DFT results

[r2SCAN] KIn2CP (space group P4mm), -0.75% biaxial strain in the (110) plane: strain energy per atom = 0.890 meV atom⁻¹, direction-averaged in-plane stress σip (positive for tension) = -0.649 GPa
[GFN1-xTB (tight binding)] CaIrO3-type Ga2O3: volume per atom = 10.3 Å³/atom; vs expt.: Ga2O3 (C2/m): volume 10.44 Å³/atom (273 K, diffraction)
[WC] monoclinic TiMoSi4 (titanium molybdenum silicide) (space group P21/m): density of electronic states g(E) within roughly 0.4 eV on either side of the Fermi level = 0.441 states/eV per atom
[SCAN] Hg2CuTi-type CoMn2Ge (remark: doubtful): total magnetic moment per atom = 0.75 μB/atom; vs expt.: saturation moment per atom 0.7475 μB (polycrystal, 5 K, SQUID)
[PBE] rhombohedral MgHgC2O6 (space group R-3): ρ = 5.144 g/cm³, average nearest-neighbor distance ⟨dNN⟩ = 1.492 Å, lattice parameter along the a axis = 4.898 Å, unit-cell edge length c = 16.08 Å, average of the 6 shortest interatomic distances from the Mg site = 2.104 Å
[r2SCAN] hexagonal Ca-Pb compound CaPb2 (space group P63/mmc): lattice parameter along the a axis = 5.469 Å, unit-cell edge length c = 7.468 Å, ρ = 7.802 g/cm³, average nearest-neighbor distance ⟨dNN⟩ = 3.314 Å, minimum distance from Ca to its nearest neighbors = 3.550 Å, maximum distance from Ca to its first-shell neighbors = 3.799 Å
[r2SCAN] rhombohedral Zr2Hf2C3N (space group R-3m), +0.5% (0001) biaxial strain: lattice parameter along the a axis = 3.303 Å, unit-cell edge length c = 32.13 Å, ρ = 9.673 g/cm³, average nearest-neighbor distance ⟨dNN⟩ = 2.295 Å, minimum distance from N to its nearest neighbors = 2.344 Å, maximum distance from N to its first-shell neighbors = 2.344 Å
[PET-OMat-S+D3(BJ) (machine-learned potential)] tetragonal Sc4InN5 (scandium indium nitride) (space group I4/mmm), +2% [110] uniaxial strain: strain energy per atom = 4.397 meV atom⁻¹, uniaxial stress (tension positive) = 5.898 GPa
[PET-OMAD-S (machine-learned potential)] orthorhombic RbCsGeBrI5 (space group Imm2): volume per atom = 38.4 Å³/atom
[GFN1-xTB (tight binding)] Nb: isotropic shear modulus μ (Hill approximation) = 33.87 GPa, Hill Young's modulus EH = 91.43 GPa, c11 = 142.4 GPa, c12 = 80.90 GPa, c44 = 36.13 GPa, Poisson's ratio (Voigt–Reuss–Hill average) = 0.350; vs expt.: shear modulus 36.94 GPa (298 K, quasi-isotropic), Young's modulus 103 GPa (wire), C11 246 GPa (bcc), C12 134 GPa, C44 28.7 GPa (bcc, single crystal, adiabatic), Poisson's ratio 0.3951 (298 K, quasi-isotropic)
[PBEsol] rhombohedral LiIrF6 (lithium iridium fluoride) (space group R-3): density of electronic states g(E) within roughly 0.2 eV on either side of the Fermi level = 0.786 states/eV per atom, spin polarisation near the Fermi level = -99.96 %
[PBEsol] Ag3Cu3Sn2 (space group Pm): minimum distance from Sn to its nearest neighbors = 2.735 Å, maximum distance from Sn to its first-shell neighbors = 3.001 Å
[LAK] Au3Sn (space group P-6m2), at 5 GPa: density of electronic states g(E) within roughly 0.2 eV on either side of the Fermi level = 0.289 states/eV per atom, ⟨vF⟩ = 12.19 10⁵ m/s
[PBEsol] orthorhombic Zr-Ni compound ZrNi (space group Pnma), cell parameters taken from YNi: density of electronic states g(E) within roughly 0.2 eV on either side of the Fermi level = 1.016 states/eV per atom
[r²SCAN+D3(BJ)] AlN (aluminum nitride), -1.6% (10-10) biaxial strain (remark: without LO-TO splitting): ω_max(Γ) = 767 cm-1; vs expt.: AlN (F-43m): highest zone-centre phonon 646 cm⁻¹ (film, infrared spectroscopic ellipsometry)
[PBE] trigonal InGaSb2 (indium gallium antimonide) (space group P3m1), -3% (0001) biaxial strain: lattice parameter along the a axis = 4.397 Å, unit-cell edge length c = 7.582 Å, ρ = 5.600 g/cm³, average nearest-neighbor distance ⟨dNN⟩ = 2.713 Å, minimum distance from Sb to its nearest neighbors = 2.689 Å, maximum distance from Sb to its first-shell neighbors = 2.861 Å
[PBEsol] orthorhombic Sr2ZrNbO6 (strontium zirconium niobium oxide) (space group Pmm2), at p = 6 GPa: density of electronic states g(E) within roughly 0.2 eV on either side of the Fermi level = 0.204 states/eV per atom
[PBEsol] PbCdGeS4 (space group I-4), +1.2% biaxial strain in the (001) plane: (001) out-of-plane strain = -2.300 %
[PBEsol] A15 AlMo3 (remark: doubtful: it includes the strain energy of another functional's geometry): formation energy per atom = -0.24 eV atom⁻¹
[LDA] monoclinic MgZn3O4 (magnesium zinc oxide) (space group Cm), at p = 5 GPa: volume per atom = 11.1 Å³/atom
[r2SCAN] cubic BN (space group F-43m) (remark: doubtful: it includes the strain energy of another functional's geometry): E − E(P63/mmc) = 55.10 meV atom⁻¹
[PET-OMat-S (machine-learned potential)] hexagonal MnFeGe2 (manganese iron germanide) (space group P6/mmm), -0.5% (0001) biaxial strain: volume per atom = 14.6 Å³/atom
[MACE-MPA-0 (machine-learned potential)] hexagonal PbO (lead oxide) (space group P63/mmc): formation energy per atom = -1.02 eV atom⁻¹; vs expt.: PbO (phase not stated): formation enthalpy -217.86 kJ/mol (298 K)
[PBEsol] trigonal SiSn (space group P3m1): formation energy per atom = 0.16 eV atom⁻¹
[PBE] α-FeBiO3: volume per atom = 12.8 Å³/atom; vs expt.: volume 12.46 Å³/atom (298 K, diffraction)
[PBEsol] cubic HfSrO3 (space group Pm-3m), at p = 4.5 GPa: isotropic shear modulus μ (Hill approximation) = 110.3 GPa, Hill Young's modulus EH = 278.2 GPa, c11 = 414.1 GPa, c12 = 84.25 GPa, c44 = 83.78 GPa; vs expt.: HfSrO3 (Pnma) at ambient pressure: Young's modulus 219.8 GPa (polycrystal); HfSrO3 (orthorhombic perovskite, Pnma) at ambient pressure: shear modulus 87.9 GPa (ceramic, 298 K, 91% dense, ultrasonic pulse-echo)
[r2SCAN] Ti12Pb2TlSn (space group P-6m2): volume per atom = 18.2 Å³/atom
[MACE-MPA-0 (machine-learned potential)] orthorhombic Mn2Pb2PAs (space group Pmm2) (remark: doubtful: it relaxed to a cell whose proportions differ from the given one's by over 8%): isotropic shear modulus μ (Hill approximation) = 10.63 GPa, Hill Young's modulus EH = 26.65 GPa, Poisson's ratio (Voigt–Reuss–Hill average) = 0.253, polycrystalline longitudinal sound velocity = 1.941 km s⁻¹, shear sound speed (polycrystalline) = 1.116 km s⁻¹, θD from elastic constants = 135.0 K
[PBEsol] monoclinic Ni4GeSi3 (space group Pm): lattice parameter along the a axis = 5.186 Å, b lattice parameter = 3.363 Å, unit-cell edge length c = 5.589 Å, ρ = 6.673 g/cm³, average nearest-neighbor distance ⟨dNN⟩ = 2.281 Å, lattice parameter β (conventional cell) = 90.06 degrees
[PET-OMat-S (machine-learned potential)] trigonal PdNiGe (palladium nickel germanide) (space group P3m1): isotropic shear modulus μ (Hill approximation) = 19.34 GPa, Hill Young's modulus EH = 54.76 GPa, c11 = 209.2 GPa, c12 = 168.4 GPa, c13 = 111.1 GPa, c33 = 85.90 GPa
[PBE] tetragonal HfSe2 (hafnium selenide) (space group P42/nmc): ρ = 7.797 g/cm³, average nearest-neighbor distance ⟨dNN⟩ = 2.671 Å, lattice parameter along the a axis = 4.607 Å, unit-cell edge length c = 6.751 Å, average of the 4 shortest interatomic distances from the Hf site = 2.671 Å; vs expt.: HfSe2 (P-3m1): density 7.46 g/cm³
[LDA] tetragonal WCrO6 (tungsten chromium oxide) (space group P4mm): volume per atom = 12.7 Å³/atom